DFT results

Pd4AuIn (C2/m) by r2SCAN => second-order elastic constant C46 -16.5 GPa
NiMnScP₂ (I-4m2) by r2SCAN => 3d-projected electron count per Sc site in the occupied bands 2.0, normalized first moment of the occupied Sc 3d projected density of states about EF -2.75 eV, 3d-projected electron count per Mn site in the occupied bands 6.0, normalized first moment of the occupied Mn 3d projected density of states about EF -2.56 eV, 3d-projected electron count per Ni site in the occupied bands 8.9, normalized first moment of the occupied Ni 3d projected density of states about EF -2.59 eV
LaGeF (Cmcm) by r2SCAN => mean atoms-in-molecules (AIM) basin volume for La 20.7 Å³, mean atoms-in-molecules (AIM) basin volume for Ge 25.9 Å³, mean atoms-in-molecules (AIM) basin volume for F 13.0 Å³
Pt₂Y₃ (P4/mbm) by r2SCAN => density of electronic states at εF 0.54 per eV per atom
NaPbTi2O6 (C2/c) by r2SCAN => density of electronic states at εF 0.16 per eV per atom
AgAu2AlTe4 (I-42m) by r²SCAN+rVV10 => Ag 4d partial density of states at the Fermi level per eV per Ag atom 0.21, Au 5d partial density of states at the Fermi level per eV per Au atom 0.41, Al 3p partial density of states at the Fermi level per eV per Al atom 0.081, Te 5s partial density of states at the Fermi level per eV per Te atom 0.011, Te 5p partial density of states at the Fermi level per eV per Te atom 0.86
Mo₃W₂V₃ (Immm) by r2SCAN => intensity reflection coefficient at 450 nm 56 %, intensity reflection coefficient at 550 nm 58 %, intensity reflection coefficient at 633 nm 59 %, intensity reflection coefficient at 650 nm 60 %
HfNb3B4 (Pmm2) by r2SCAN => atomic volume 11.8 A^3/atom
BiAg₂Rb₄Sb (Amm2) by r²SCAN+rVV10 => mh* along c 2.4 mₑ, hole eff. mass (a direction) 2.4 mₑ, b-axis hole effective mass 6.0 mₑ
C₄H₁₂N₆NiS₂ (P2₁/c) by r²SCAN+rVV10 shifted to the HSE06 gap => n∞ 1.82, electronic dielectric constant 3.32, RI at 589 nm 1.86, Δn(λ → ∞) 0.162, optical birefringence at 589 nm 0.175, Vd 34
TiSeS (R3m) by r²SCAN+rVV10 => intensity reflection coefficient at 450 nm 26 %, intensity reflection coefficient at 550 nm 34 %, intensity reflection coefficient at 633 nm 50 %, intensity reflection coefficient at 650 nm 52 %
MoCuTeO₆ (P-42₁m) by r²SCAN+rVV10 => atomic volume 12.8 A^3/atom
AlZn₅Pt₆ (Immm) by r2SCAN => ρλ product along the least favorable axis 18.0 ×10⁻¹⁶ Ω m²
Ca3Ge2Si2 (Immm) by r2SCAN => Ca 3d partial density of states at the Fermi level per eV per Ca atom 0.50, Ge 4s partial density of states at the Fermi level per eV per Ge atom 0.034, Ge 4p partial density of states at the Fermi level per eV per Ge atom 0.25, Si 3p partial density of states at the Fermi level per eV per Si atom 0.35
KSrHgSb (F-43m) by r²SCAN+rVV10 => 3p-projected electron count per K site in the occupied bands 6.0, normalized first moment of the occupied K 3p projected density of states about the VBM -14.28 eV, 5d-projected electron count per Hg site in the occupied bands 10, normalized first moment of the occupied Hg 5d projected density of states about the VBM -7.11 eV, 5s-projected electron count per Sb site in the occupied bands 1.8, normalized first moment of the occupied Sb 5s projected density of states about the VBM -8.04 eV
PaTl₂Br₄F₂ (C2/m) by r²SCAN+rVV10 => electron DOS mass mde 9.4 mₑ, Nc at 300 K 7.2e+20 per cm³, energy offset of the next same-spin conduction band 0.00 eV, energy separation to the opposite-spin conduction band minimum 0.30 eV, valence-band density-of-states effective mass 15 mₑ, hole effective density of states (Nv) at 300 K 1.5e+21 per cm³
NiAs-type MgTe (P63/mmc) by r²SCAN+rVV10 => electron DOS mass mde 0.48 mₑ, Nc at 300 K 8.2e+18 per cm³, energy difference between the first and second conduction bands 4.47 eV, hole effective mass mh* 0.54 mₑ, valence-band density-of-states effective mass 0.95 mₑ, hole effective density of states (Nv) at 300 K 2.3e+19 per cm³
Bi₂Au₃Rb₃ (R-3m) by r²SCAN with spin–orbit coupling => r2SCAN+SOC band gap 0.98 eV
Ir₂Rh₄Zr₂B (I4/mmm) by r2SCAN => closest Ir–B contact distance 2.06 Å, closest Rh–B contact distance 2.07 Å, closest Zr–Rh contact distance 2.84 Å
ZnPtNi (Cm) by r2SCAN => bulk elastic modulus 196 GPa
SnS (Fddd) by r²SCAN+rVV10 shifted to the HSE06 gap => n∞ 3.83, electronic dielectric constant 14.7, RI at 589 nm 4.49, Δn(λ → ∞) 0.383, optical birefringence at 589 nm 1.141, optical absorption edge at 1 μm⁻¹ (direct transitions only) 1.03 eV; vs observed: SnS (Pnma): electronic permittivity 14 (single crystal, along c, 300 K, oscillator fit to polarised far-infrared reflectivity); SnS (orthorhombic): refractive index 3.6 (single crystal, infrared, extrapolated to zero wavelength, excluding lattice and free-carrier parts, infrared reflection)
Ag₂MgSr₈ (C2/m) by r2SCAN => density of electronic states at εF 0.83 per eV per atom
InMnCsCl₆ (P312) by r²SCAN+U+rVV10 => hole effective density of states (Nv) at 300 K 6.8e+20 per cm³, energy offset ΔE to the next same-spin valence band 0.00 eV, E_VBM − E_VBM(opposite spin) 1.08 eV
Ba3P2S8 (R-3m) by r²SCAN with spin–orbit coupling => SOC-induced valence-band spin splitting 0.00 meV, coefficient α of the SOC-induced valence-band spin splitting 0.00 eV Å, conduction band spin-splitting energy 0.00 meV, k-linear conduction-band spin-splitting coefficient 0.00 eV Å
PdRuAs (F-43m) by r2SCAN => imaginary part of the interband dielectric function at 0.5 eV 17, imaginary part of the interband dielectric function at 0.75 eV 19, imaginary part of the interband dielectric function at 1 eV 27, imaginary part of the interband dielectric function at 1.25 eV 24, imaginary part of the interband dielectric function at 1.5 eV 22, imaginary part of the interband dielectric function at 2 eV 14
Al₈NbHf₃ (R3m) by r2SCAN => imaginary part of the interband dielectric function at 3 eV 18, imaginary part of the interband dielectric function at 5 eV 12
CuRu₃Zr₄ (Pmmm) by r2SCAN => second-order elastic constant C11 308 GPa, second-order elastic constant C12 117 GPa, second-order elastic constant C13 114 GPa, second-order elastic constant C22 264 GPa, second-order elastic constant C23 127 GPa, second-order elastic constant C33 268 GPa
AgPt₃P (C2/m) by r2SCAN => enthalpy of formation -0.30 eV/atom
FeSr₂F₇ (P2₁/c) by r²SCAN+U shifted to the HSE06 gap => real part of the refractive index at 589 nm with the electric field 17° off the a axis 1.55, n (E ∥ b, λ = 589 nm) 1.56, RI at 589 nm (18° from the c axis) 1.56
AlZn (R-3m) by r2SCAN => ρλ product along the least favorable axis 6.58 ×10⁻¹⁶ Ω m²
TbAsO₄ (I4₁/amd) by r2SCAN => average partial charge on terbium by Bader partitioning 2.31 e, average partial charge on arsenic by Bader partitioning 2.85 e, average partial charge on oxygen by Bader partitioning -1.29 e
AlIn₄Ag₃Ba₂ (P-4m2) by r2SCAN => Ba 5d partial density of states at the Fermi level per eV per Ba atom 0.61, Ag 4d partial density of states at the Fermi level per eV per Ag atom 0.059, In 5s partial density of states at the Fermi level per eV per In atom 0.044, In 5p partial density of states at the Fermi level per eV per In atom 0.62, Al 3p partial density of states at the Fermi level per eV per Al atom 0.26